Sr2Fe2OS2Cl2 (I4/mmm) was studied in DFT (PBEsol), where its K$_{0}$ equals 66 GPa.

Within r2SCAN+rVV10, Sc$_{4}$Ag$_{4}$AlGa$_{3}$ intermetallic (Imm2) is found to have an E$_{f}$ of -0.5 eV atom⁻¹.

La6InAgZn4 (I4/mmm) was studied in r2SCAN meta-GGA (remark: without LO-TO splitting), where its ω$_{max}$(Γ) equals 131 cm^-1.

C (Fd-3m) was studied in r2SCAN meta-GGA, where its cell volume per atom equals 6 Å3/atom. When C (Fd-3m) is measured, the volume is 5.67 Å³/atom (323 K, diffraction).

Within DFT (PBEsol), In3AlAsSb3 (P3m1) is found to have a frequency of the lowest Γ-point optical mode (negative values denote imaginary frequencies) of 27.71 cm^-1.

Li2Tl2STe3 (C2) was studied in HSE06 hybrid DFT, where its E$_{f}$ equals -0.6 eV atom⁻¹.

mercury zinc telluride (HgZn$_{2}$Te$_{3}$) (C222$_{1}$) was studied in r2SCAN meta-GGA, where its mass density equals 6.444 g/cm³, its average nearest-neighbor distance ⟨d$_{NN}$⟩ equals 2.681 Å, its a-axis length equals 6.275 Å, its unit-cell edge length b equals 18.74 Å, its c-axis length equals 6.260 Å and its average of the 4 shortest interatomic distances from the Hg site equals 2.827 Å.

Within r2SCAN meta-GGA, Pb2Sn2CdTe5 (P3m1) is found to have a frequency of the lowest Γ-point optical mode (negative values denote imaginary frequencies) of 18.60 cm^-1.

CoNi3Pt2 (P3m1) was studied in MACE-MPA-0 (machine-learned potential), where its E$_{f}$ equals 0.0 eV atom⁻¹.

TiGeTe$_{4}$ (P2$_{1}$2$_{1}$2) was studied in HSE12+SOC, where its calculated E$_{g}$ equals 0.0 eV.

Within DFT (PBEsol), BaSiP$_{2}$O$_{8}$ (C2/m) is found to have a static dielectric constant ε$_{0}$ of 9.

CuAl2-type Ta2Ni (I4/mcm) (on the lattice of Ta2Si) was studied in HSE06 hybrid DFT, where its calculated E$_{g}$ equals 0.0 eV. Experiment gives unstrained Ta2Ni (C16, I4/mcm) a band gap of 0 eV (a metal, no gap).

ScPdPtZn intermetallic (F$\bar{4}$3m) was studied in HSE06 hybrid DFT, where its calculated E$_{g}$ equals 0.0 eV.

Within r2SCAN meta-GGA, HgMg3S2Te2 (R3m) is found to have a calculated E$_{g}$ of 0.7 eV.

VCo2Zn (P4/mmm) was studied in r2SCAN meta-GGA, where its calculated E$_{g}$ equals 0.0 eV.

Zr2N (I41/amd) (+4.5% biaxial strain in the (001) plane) was studied in DFT-LDA, where its calculated E$_{g}$ equals 0.0 eV.

tungsten gallium carbide (W$_{2}$GaC) (R3m) ((0001) in-plane biaxial strain of +1.2%) was studied in r2SCAN meta-GGA (remark: without LO-TO splitting), where its ω$_{max}$(Γ) equals 653 cm^-1.

Within MS-PBEl, L12 Pt$_{3}$Zr is found to have an E$_{f}$ of -1.1 eV atom⁻¹. In experiments on Pt3Zr (P63/mmc), the formation enthalpy is -552 kJ/mol (298 K).

scheelite-type TcAgO$_{4}$ was studied in DFT (PBEsol), where its elastic stiffness constant C$_{33}$ equals 72.81 GPa, its elastic stiffness constant C$_{44}$ equals 9.54 GPa, its ν (Hill average) equals 0.399, its longitudinal sound velocity v$_{l}$ (polycrystalline) equals 3.407 km s⁻¹, its transverse elastic wave velocity in the polycrystal equals 1.399 km s⁻¹ and its elastic-constant Debye temperature T$_{D}$ equals 200.2 K.

Within r2SCAN+rVV10, SnTeS$_{4}$ (P2/m) is found to have a cell volume per atom of 24 Å3/atom.

Within HSE06 hybrid DFT, B2 MgAu (Pm$\bar{3}$m) ((001) biaxial strain, ε$_{∥}$ = +2.25%, ε$_{⊥}$ = 0) is found to have a calculated E$_{g}$ of 0.0 eV.

Within DFT (PBEsol), ordered Ge$_{0.75}$Si$_{0.25}$ (P$\bar{4}$m2) (at a pressure of 8 GPa) is found to have a frequency of the lowest Γ-point optical mode (negative values denote imaginary frequencies) of 59.26 cm^-1.

Within r2SCAN meta-GGA, MgAuCuSn intermetallic (F$\bar{4}$3m) (with the lattice vectors of MgNiCuSn) is found to have an average nearest-neighbor distance ⟨d$_{NN}$⟩ of 2.688 Å and an average of the 8 shortest interatomic distances from the Au site of 2.688 Å.

yttrium tungsten nitride (YWN$_{3}$) (Pm) ((001) in-plane biaxial strain of -1.2%) was studied in B1WC, where its calculated E$_{g}$ equals 1.8 eV.

Within SOGGA, RaPbSe2 (R-3m) is found to have a frequency of the lowest Γ-point optical mode (negative values denote imaginary frequencies) of 42.54 cm^-1.

Si$_{2}$CN$_{4}$ (Aea2) (uniaxially strained by +1.2% along [100]) was studied in r2SCAN+rVV10, where its calculated E$_{g}$ equals 4.9 eV.

Within HSE06 hybrid DFT, Ba$_{2}$BO$_{3}$Cl (P$\bar{3}$m1) is found to have a cell volume per atom of 20 Å3/atom.

CaFe$_{2}$Al$_{3}$ intermetallic (P4/mmm) (applied [110]–[001] shear of +2.25%) was studied in r2SCAN+SOC, where its calculated E$_{g}$ equals 0.0 eV.

Within DFT (PBEsol), tantalum cobalt carbide (Ta$_{8}$Co$_{3}$C) (P422) is found to have a cell volume per atom of 15 Å3/atom.

Within OFR2, HfZrNi4B4 (Cmmm) is found to have an average DOS within approximately ±0.4 eV of the Fermi level of 0.553 states/eV per atom.

Sc$_{3}$Sb$_{2}$Se (P$\bar{3}$m1) was studied in SCAN, where its average DOS within approximately ±0.2 eV of the Fermi level equals 0.352 states/eV per atom.

Within SevenNet-l3i5 (machine-learned potential), In2GeBr2I2 (C2/m) is found to have a cell volume per atom of 37 Å3/atom.